[r²SCAN+rVV10] orthorhombic lanthanum tantalate (LaTaO₄) [Cmc2₁]: enthalpy of formation = -3.56 eV per atom
[r²SCAN+U] orthorhombic Co₂OCl₂ [Fddd]: V/N = 16.4 A^3/atom
[PBE] monoclinic Tm₂Ir₃PtB₄ [C2] (remark: 4f moments left out): net magnetization = 0.00 μ_B/atom
[PBE] PaUZn2 [F-43m]: enthalpy of formation = 0.40 eV per atom
[r2SCAN] tetragonal NaMnCrTe₂ [P4̄m2]: theoretical smallest direct gap = 0.75 eV
[PBEsol+DMFT at 600 K] CaLa3V4O12 [P-42m], double counting: following, kelvin: 600: magnetic-ion PDOS normalized to the total DOS at the poorer DMFT gap edge (0 when the gap is absent or determined by a wide band) = 0.0 %
[r²SCAN+rVV10] orthorhombic Na₂NiO₂ [Immm]: bulk modulus B0 = 85 GPa
[r²SCAN+rVV10] monoclinic In₂Ta₃Cl₉ [C2/m]: V/N = 24.7 A^3/atom
[r²SCAN+rVV10] orthorhombic Rb₄BaS₃ [Cmcm]: theoretical smallest direct gap = 1.79 eV
[r²SCAN+rVV10] tetragonal La₂TcFeSi₂ [P4̄m2] (remark: the magnetic order is undecided): maximum atomic magnetic moment μ_max = 2.44 μ_B, μ0M = 0.18 T, unsigned degree of spin polarisation at EF = 34 %, energy advantage of parallel spin alignment over the best alternative arrangement = 4 meV per magnetic atom
[r²SCAN+rVV10] hexagonal vanadium(III) chloride (VCl₃) [P6₃/mcm]: theoretical smallest direct gap = 0.83 eV; vs observed: VCl3 (R-3): band gap = 2.08 eV (film, 1 layer, 4.3 K, scanning tunnelling spectroscopy)
[r²SCAN+rVV10] TaBr2F2 [Pc]: enthalpy of formation = -2.01 eV per atom
[r2SCAN] trigonal Na₂AcAuO₂ [P3̄m1]: net magnetization = 0.00 μ_B/atom
[HSE06 with spin-orbit coupling] CaLu2Ag2S5 [R3m]: difference between the direct and fundamental band gaps (HSE06+SOC) = 0.52 eV, HSE06 band gap reduction due to spin-orbit coupling = 0.02 eV
[r²SCAN+rVV10] 2H-tantalum diselenide: ρ = 8.40 g/cm^3, energy relative to competing phases = -69 meV per atom, cohesion energy = 5.48 eV per atom, Fermi-level density of states = 0.45 per eV per atom; vs observed: density = 8.669 g/cm³ (2H)
[r²SCAN+rVV10] tetragonal KAuTe₂ [P4/mbm]: enthalpy of formation = -0.58 eV per atom